Simulation summary

orthorhombic BaSrMg2SiGe (Imm2) by LDA => density of states within about 0.4 eV of the Fermi level 0.180 states/eV per atom
hexagonal CrC2 (P6/mmm) by SCAN (remark: not the ground state) => density of states within about 0.2 eV of the Fermi level 0.318 states/eV per atom, mean Fermi velocity 4.561 10⁵ m/s, spin polarisation near the Fermi level -26.59 %, largest spin moment on one atom 2.435 μB
cubic BaPbMo2O6 (Fm-3m) by PET-OMat-S (machine-learned potential) => volume 13.9 Å³ per atom
ErSi2 (I41/amd) by HSE06 (remark: doubtful: it relaxed to a cell whose proportions differ from the given one's by over 8%) => volume 19.7 Å³ per atom
orthorhombic CuGa2AsSeS (C222_1) by HISS => volume 21.0 Å³ per atom
hexagonal Ta4ZnC2P (P-6m2) by PBEsol => lowest optical phonon at the zone centre (negative if imaginary) 76.79 cm⁻¹, resistivity from phonons at 300 K (in the basal plane) 29.12 μΩ cm, resistivity from phonons at 300 K (along c) 31.67 μΩ cm, electron-phonon coupling constant λ 0.387, electrons' mean free path at 300 K 6.915 nm
monoclinic Mg4BiAsN6 (Cm), on the lattice of Mg4BiSbN6 by PBEsol => lowest optical phonon at the zone centre (negative if imaginary) 128.1 cm⁻¹
tetragonal Ba4HfGe3O12 (P4/mmm) by HSE06 => theoretical smallest direct gap 3.279 eV
cubic LaYGaIn (F-43m) by HSE06 => volume 26.9 Å³ per atom
orthorhombic SnSiO4 (C222_1) by SevenNet-0+D3(BJ) (machine-learned potential) => shear modulus (Hill average) 15.74 GPa, Young's modulus (Hill average) 34.08 GPa, Poisson's ratio (Hill average) 0.083, longitudinal speed of sound in a polycrystal 3.042 km/s, transverse speed of sound in a polycrystal 2.052 km/s, elastic Debye temperature 266.8 K
monoclinic MgCdZn2Te3S (Cm) by PBEsol => hole mass (harmonic mean over directions) 0.218 m_e, shear modulus (Hill average) 18.28 GPa, Young's modulus (Hill average) 48.60 GPa, highest zone-centre vibration of the computed cell 305.1 cm⁻¹, energy of mixing from MgCdZn2S4 and MgCdZn2Te4 in the Cm structure 38.02 meV/atom, Poisson's ratio (Hill average) 0.329
α-divanadium pentoxide, -3% biaxial strain in the (100) plane by r2SCAN => volume 12.2 Å³ per atom [lab value: unstrained V2O5 (Pmmn): volume 12.91 Å³/atom (diffraction)]
beta-Sn (I41/amd), +0.5% uniaxial strain along [001] by r2SCAN-L => volume 28.2 Å³ per atom [lab value: unstrained Sn (I41/amd): volume 27.06 Å³/atom (298 K, diffraction)]
cubic Au2As (Fm-3m) by r2SCAN => density 12.84 g/cm³, mean distance to the nearest neighbour 2.701 Å, lattice constant a 6.237 Å, mean distance from the Au site to its 4 nearest neighbours 2.701 Å
CaAu4Ag2 (I4/mmm) by WC => density of states within about 0.2 eV of the Fermi level 0.310 states/eV per atom
orthorhombic NaAlH4 (sodium tetrahydroaluminate) (Cmcm) by HSE06+BSE => binding energy of the lowest direct exciton 0.910 eV, energy of the lowest bright exciton 5.517 eV, refractive index at 589 nm with excitons 1.901
rhombohedral TiTeHI (R3m) by HSE06+D3 => lowest optical phonon at the zone centre (negative if imaginary) 95.31 cm⁻¹
monoclinic NbPt2Se4Te2 (C2/m), on the lattice of VPt2Se4Te2 by optPBE-vdW => density of states within about 0.2 eV of the Fermi level 0.812 states/eV per atom
trigonal HgPbS (P3m1) by LDA => volume 24.1 Å³ per atom
Pb3Sn2SeTe4 (I4mm), +1.2% uniaxial strain along [100] by HSE06 => theoretical smallest direct gap 0.562 eV, energy relative to the unstrained cell 0.790 meV/atom, uniaxial stress, positive in tension 0.637 GPa
MgO2 (Pa-3) by HSE06 => energy of formation -1.73 eV per atom [lab value: formation enthalpy -148.9 kcal/mol, or -2.152 eV/atom (298 K)]
orthorhombic Zr3Pd2PtZn3In3 (Imm2) by PET-OMAD-S (machine-learned potential) => energy of formation -0.52 eV per atom
hexagonal Li5Pd (P-62m) by SCAN+rVV10 => energy of formation -0.21 eV per atom
monoclinic Ga4SiGe3P4 (Cm) by PET-MAD-S 1.6 (machine-learned potential) => energy of formation -0.31 eV per atom
trigonal Sc3InGa2N6 (P3m1) by TASK => mean electron mass 0.42 electron masses
monoclinic VNi5 (C2/m), +1.5% uniaxial strain along [001] by PET-OMat-S (machine-learned potential) => energy relative to the unstrained cell 1.720 meV/atom, uniaxial stress, positive in tension 3.284 GPa
cubic HfNb (Fd-3m) by LDA => density of states within about 0.2 eV of the Fermi level 1.573 states/eV per atom, mean Fermi velocity 4.441 10⁵ m/s
PtAl6Ge2 (P-62m) by LDA => energy of formation -0.30 eV per atom
monoclinic Mg3Sn2ZnO6 (Pm) by r2SCAN+rVV10 => transverse speed of sound in a polycrystal 3.164 km/s, elastic Debye temperature 451.9 K
monoclinic Bi4Te4SeS (P2/m) by GFN1-xTB (tight binding) (remark: doubtful: it relaxed to a cell whose proportions differ from the given one's by over 8%) => shear modulus (Hill average) 15.46 GPa, Young's modulus (Hill average) 42.69 GPa, highest zone-centre vibration of the computed cell 263.0 cm⁻¹, Poisson's ratio (Hill average) 0.381
orthorhombic La2Pd2O3N (Fmmm), on the lattice of La2Ni2O3N by r2SCAN => density of states within about 0.2 eV of the Fermi level 0.183 states/eV per atom
triclinic CdAl5 (P-1) by PBEsol (remark: doubtful: the cells may differ in a second way, such as a distortion that only some of them made, so their differences needn't come from the stated change) => density of states within about 0.2 eV of the Fermi level 0.345 states/eV per atom, Drude plasma energy (mean over directions) 10.11 eV, resistivity times mean free path, ρλ (mean over directions) 6.516 10⁻¹⁶ Ω m²